Computed values

We ran PBEsol on Pd$_{3}$Co$_{2}$CuIn$_{6}$ (R$\bar{3}$, #148) and found that its density of electronic states g(E) within roughly 0.4 eV on either side of the Fermi level is 0.611 states/eV per atom, its Voigt–Reuss–Hill shear modulus is 20.16 GPa, its E$_{Hill}$ is 56.88 GPa, its second-order elastic constant C$_{11}$ is 112.7 GPa, its second-order elastic constant C$_{12}$ is 102.1 GPa and its second-order elastic constant C$_{13}$ is 92.54 GPa.
When ilmenite-type magnesium metagermanate is calculated with WC, the average volume per atom is 10 Å^3/atom. Measurements on it find a volume of 9.67 Å³/atom (diffraction).
When LaPd$_{2}$Al (R$\bar{3}$m, #166) is calculated with WC, the calculated E$_{g}$ is 0.0 eV.
We ran HSE06+D3 on ordered HfCl$_{2}$I$_{1.5}$Br$_{0.5}$ (P1, #1) and found that its average nearest-neighbor distance for iodine atoms is 2.674 Å.